Task: estimate the DFT-r2SCAN result for a film, in (110) orientation, of CdSiSb2 (about 9 Å thick (on the ordered crystal's own axes), with As for the outermost Sb).
Answer: electron affinity 4.49 eV

Task: estimate the DFT-PBEsol result for a neutral selenium self-interstitial (Se(i)) in Ag2SnAsSe4 (space group P1) (32-atom cell).
Answer: mean density of states in a window of roughly ±0.4 eV centred on E_F 0.331 states/eV per atom

Task: estimate the HISS result for the (110) surface of Ti2V2GaS8 (space group Imm2) (4.8 Å film).
Answer: net spin moment 0.38 Bohr magnetons per atom

Q: What does SCAN+rVV10 give for a neutral phosphorus vacancy defect (VP) (site 1 of 3) in Al7P6As (space group Imm2) (28-atom cell, from the pure elements) (remark: doubtful: it includes the strain energy of another functional's geometry)?
A: The formation enthalpy is 4.55 eV.

Task: estimate the DFT-r2SCAN result for Ge substituting for Si in Lu2SiO5 (space group P21/c) (1 in 4).
Answer: calculated widest gap in the density of states around E_F 4.830 eV and calculated energy gap between occupied and unoccupied states 4.830 eV
In the lab, undoped Lu2SiO5 (C2/c) shows an optical gap of 6.6 eV (8 K).

Q: What does DFT-PBEsol give for cobalt replacing zinc (CoZn) (6-fold site) in Ti3Zn3N (space group Fd-3m) (1 in 12)?
A: The substitution energy E_sub is 0.15 eV.

Q: What does DFT-PBEsol give for a neutral Ni-on-Mo antisite in MoNi7 (space group Fm-3m) (32-atom cell, Ni-rich)?
A: The formation enthalpy is -0.27 eV.

Q: What does vdW-DF-cx give for V2RhPd2(101) surface (space group I4/mmm) (8.0 Å film)?
A: The electron work function is 4.14 eV.